With vdW-DF2, we obtain for MgZn3O4 (space group P-43m) (remark: doubtful: it includes the strain energy of another functional's geometry) an E_form of -2.11 eV atom⁻¹. Calculations on tetragonal Ge5PbSi4 (space group I-4m2, tetragonal) with PBE (remark: doubtful) yield a density of states within about 0.2 eV of the Fermi energy of 0.065 states/eV per atom. Experimentally, Al2O3 (R-3c) has a volume of 8.50 Å³/atom (diffraction). With PBE+D3(BJ), we obtain for rhombohedral Al2O3 (space group R3m, rhombohedral) a cell volume per atom of 9.1 Å³ per atom. Experimentally, AlPt (P213) has a density of 12.8 g/cm³ (X-ray). With PBEsol, we obtain for tetragonal AlPt (space group P4/mmm, tetragonal) a crystal density of 12.89 g/cm3, a mean nearest-neighbour distance of 2.658 Å, a unit cell dimension a of 3.189 Å, a unit-cell edge length c of 2.813 Å and an average nearest-neighbor distance at the 10-coordinate Al site of 2.689 Å. Calculations on monoclinic GeN4Si2 (space group P21/m, monoclinic) (uniaxial strain ∥ [100]: +2%) with GFN1-xTB (tight binding) yield a directionally averaged hole effective mass (harmonic mean) of 2.064 mₑ, an energy relative to the unstrained structure of 2.636 meV atom⁻¹ and a σ (uniaxial, tension positive) of 3.617 GPa. With r²SCAN, we obtain for monoclinic AlGaSb6Tl4 (space group Pm, monoclinic) a cell volume per atom of 34.5 Å³ per atom. Calculations on tetragonal CuKN2Ti (space group P-4m2, tetragonal) (under biaxial strain of +0.5% in the (001) plane) with PBEsol yield an out-of-plane strain ε_⊥ for the (001) orientation of -0.208 %. With PBEsol, we obtain for rhombohedral As2BeK4 (space group R-3m, rhombohedral) a calculated band gap of 0.91 eV. With PBE+D3(BJ), we obtain for monoclinic Hf2S6Zr (space group C2/m, monoclinic) (under biaxial strain of -3% in the (001) plane) a directionally averaged hole effective mass (harmonic mean) of 0.328 mₑ, an energy relative to the unstrained structure of 22.10 meV atom⁻¹ and a mean in-plane stress σ_∥ (positive = tensile) of -5.641 GPa. With PBEsol, we obtain for a sheet of OSSn2 (isotropic in-plane strain of -1%) (remark: doubtful) a conduction band minimum below the vacuum level of 3.68 eV. With PET-OMAD-S (machine-learned potential), we obtain for cubic CdCl3Rb (space group Pm-3m, cubic) a softest optical mode frequency at q = 0 (negative if unstable) of 35.53 cm-1. With PBE, we obtain for rhombohedral N5Ti3Zr2 (space group R-3m, rhombohedral) (under biaxial strain of -1% in the (0001) plane) a cell volume per atom of 10.5 Å³ per atom. Calculations on orthorhombic N3TaVW (space group Amm2, orthorhombic) with LAK (remark: doubtful: it includes the strain energy of another functional's geometry) yield an E_form of -0.86 eV atom⁻¹. Calculations on monoclinic C4HfNbTa2V2 (space group Pm, monoclinic) with AM05 yield a cell volume per atom of 12.0 Å³ per atom. Calculations on monoclinic SbScTe3 (space group C2, monoclinic) with LDA yield a cell volume per atom of 28.4 Å³ per atom. Calculations on cubic Ca3In (space group Fm-3m, cubic) with LDA yield a cell volume per atom of 30.0 Å³ per atom.